Calculated properties

- Nb2Ga in I4/mmm: PBEsol resistivity times mean free path, ρλ (in the basal plane) 14.22 10⁻¹⁶ Ω m², resistivity times mean free path, ρλ (along c) 5.951 10⁻¹⁶ Ω m²
- Al4PAs3 in R3m: PET-OMAD-S (machine-learned potential) bulk modulus 71 GPa
- ordered MgS0.5Se0.5 in R-3m, (0001) in-plane biaxial strain of -2%: BEEF-vdW theoretical band gap 1.98 eV
- Mg3Mn2HgSe6 in P3m1: HSE06 (remark: not the ground state) net moment 0.83 μB/atom
- SrCuSbF in P4/nmm: PET-MAD-S 1.6 (machine-learned potential) lowest optical phonon at the zone centre (negative if imaginary) 65.35 cm⁻¹
- Na4Ta3NbO12 in Im-3m: LDA energy of formation -2.90 eV/atom
- HgPtCl6 in C2/m, uniaxial strain ε = +3% along [001]: r2SCAN+D3(BJ) theoretical band gap 1.55 eV
- La2Ru2SiGe in Imma: PBEsol energy of formation -0.75 eV/atom
- PbCd5S6 in R3: SevenNet-0 (machine-learned potential) energy of formation -0.59 eV/atom
- Zn6SeSTe4 in I222, -1.6% biaxial strain in the (010) plane: PBEsol lowest optical phonon at the zone centre (negative if imaginary) 41.71 cm⁻¹
- HgZnSSe in P3m1: PET-MAD-S 1.6+D3(BJ) (machine-learned potential) volume 23.9 Å³/atom
- GaAl4P3As2 in R3m: r2SCAN lattice constant a 3.929 Å, lattice constant c 48.09 Å, density 3.258 g/cm³, mean distance to the nearest neighbour 2.392 Å
- MnRh2Al3 in P4/mmm, on the lattice of MnCo2Al3: PET-OMat-S (machine-learned potential) (remark: without LO-TO splitting) top optical phonon 433 cm-1
- stannite Cu2HgSnS4, uniaxial strain ε = +2% along [110]: r2SCAN volume 21.5 Å³/atom
- RhIn2 in Fm-3m: HSE06 density of states within about 0.2 eV of the Fermi level 0.424 states/eV per atom, mean Fermi velocity 10.55 10⁵ m/s, shear modulus (Hill average) 31.93 GPa, Young's modulus (Hill average) 87.00 GPa, elastic constant C11 148.7 GPa, elastic constant C12 83.72 GPa
- KN3 (potassium azide) in R-3m: PBEsol volume 20.0 Å³/atom; vs measured: KN3 (I4/mcm): volume 16.62 Å³/atom (diffraction)
- Li2SnGeTe4 in Fmm2: HSE06 volume 31.7 Å³/atom
- Cd2HgSe2Te in Cm: Stillinger-Weber (force field) volume 29.6 Å³/atom
- RuCo3Ni2 in P3m1: PET-OMat-S (machine-learned potential) (remark: without LO-TO splitting) top optical phonon 284 cm-1
- Zr2PdAg3In2 in P-4m2: r2SCAN volume 18.9 Å³/atom
- V5Al in P4/mmm: PBEsol volume 13.3 Å³/atom
- Ag2ZnSnS3Te in Cm: MN15 theoretical smallest direct gap 2.451 eV
- alpha-tantalum, uniaxial strain ε = +1.2% along [111]: PBEsol resistivity from phonons at 300 K (in the basal plane) 12.95 μΩ cm, resistivity from phonons at 300 K (along c) 12.93 μΩ cm, electron-phonon coupling constant λ 0.968, electrons' mean free path at 300 K 3.563 nm; vs measured: unstrained Ta (Im-3m): resistivity 13.5 μΩ cm (bulk), electron–phonon coupling constant 0.65 (by McMillan's formula, from Tc and Debye temperature, mu* = 0.13)
- LiPd2Au9 in P-3m1: TM energy of formation -0.15 eV/atom